Computed values

| compound | symmetry | case | expt. | method | average volume per atom [A^3/atom] |
|---|---|---|---|---|---|
| In2GaPSb2 | Imm2 | - | - | PET-OMat-S (machine-learned potential) | 30.7 |
| trigonal selenium | P3221 | uniaxially strained by +2% along [0001] | unstrained Se (P3121): volume 27.26 Å³/atom (diffraction) | PBE+D3(BJ) | 24.1 |
| SrHfCu2Sb4 | P4mm | - | - | PET-MAD-S 1.6 (machine-learned potential) | 23.0 |
| trigonal MgHgSe2 | P3m1 | - | - | DFT-LDA | 27.4 |
| orthorhombic MgTaSc2 | Pmm2 | at 8 gigapascals | - | PET-OMat-S (machine-learned potential) | 19.5 |
| rhombohedral MgCd3S4 | R3m | - | - | MACE-MPA-0 (machine-learned potential) | 25.5 |
| hexagonal PdNi | P-6m2 | ε_biax = -0.75% in the (10-10) plane | - | DFT (PBE) | 13.3 |
| trigonal Cu3IBr2 | P-3m1 | - | - | DFT-LDA | 19.3 |
| rhombohedral SiGe | R-3m | uniaxially strained by -2% along [11-20] | - | DFT (PBEsol) | 21.2 |
| cubic tungsten telluride | Pa-3 | - | - | r2SCAN+rVV10+SOC | 24.5 |
| TaNbCN | R3m | - | - | DFT (PBEsol) | 10.8 |
| BaGeF6 | R-3m | +0.8% biaxial strain in the (0001) plane | unstrained BaGeF6 (R-3m): volume 13.63 Å³/atom (diffraction) | MACE-MPA-0 (machine-learned potential) | 14.8 |
| rock salt cesium hydride | - | - | volume 32.40 Å³/atom (diffraction) | DFT (PBEsol) | 30.5 |
| orthorhombic zirconium orthosilicate | Pmn21 | - | ZrSiO4 (I41/amd): volume 10.94 Å³/atom (diffraction) | MACE-MPA-0 (machine-learned potential) | 10.5 |
| 3R-molybdenum disulphide | R3m | uniaxially strained by +2.4% along [11-20] | unstrained MoS2 (R3m): volume 17.73 Å³/atom (diffraction) | PBE+D3(BJ) | 17.4 |
| tetragonal La4310 | - | uniaxially strained by +0.5% along [001] | unstrained La4Ni3O10 (Cmce): volume 12.16 Å³/atom (diffraction) | SevenNet-l3i5 (machine-learned potential) | 12.4 |
| monoclinic In6AlAs7 | Cm | uniaxially strained by -1.6% along [100] | - | DFT (PBEsol) | 27.2 |
| anti-CdI2-type dititanium oxide | P-3m1 | ε_biax = -1.5% in the (0001) plane | - | DFT (PBE) | 12.1 |
| K2TaVO6 | P4/mmm | - | - | MACE-MPA-0 (machine-learned potential) | 12.4 |
| trigonal AuPdSn2 | P-31m | - | - | rSCAN | 21.3 |
| Ga4Sb3P | P-43m | - | - | MACE-MPA-0 (machine-learned potential) | 27.3 |
| rhombohedral Cs2FCl | R-3m | ε_biax = +1.2% in the (0001) plane | - | DFT (PBEsol) | 33.0 |
| GeO2 | P63/mmc | - | GeO2 (P42/mnm): volume 9.20 Å³/atom (diffraction) | DFT-LDA | 19.9 |
| tetragonal Sr2NbPbO6 | P4/mmm | - | - | DFT (PBEsol) | 14.6 |
| monoclinic SnCO4 | C2 | - | - | DFT (PBE) | 13.5 |
| trigonal WVN2 | P3m1 | - | - | MACE-MPA-0 (machine-learned potential) | 10.9 |
| orthorhombic SnGeSi | Imm2 | uniaxially strained by +3% along [100] | - | DFT (PBEsol) | 25.7 |
| trigonal In2AlAs2Bi | P3m1 | at 3 gigapascals | - | DFT-LDA | 27.2 |
| cadmium telluride | - | - | volume 34.01 Å³/atom (diffraction) | DFT-LDA | 32.6 |
| trigonal CdZn5S3Te3 | P3m1 | - | - | DFT-LDA | 23.6 |
| V | Im-3m | at 5 GPa | V (Im-3m) at ambient pressure: volume 13.78 Å³/atom (diffraction) | DFT (PBE) | 13.1 |
| rhombohedral Hf3Mo2N5 | R-3m | - | - | PET-OMat-S (machine-learned potential) | 11.1 |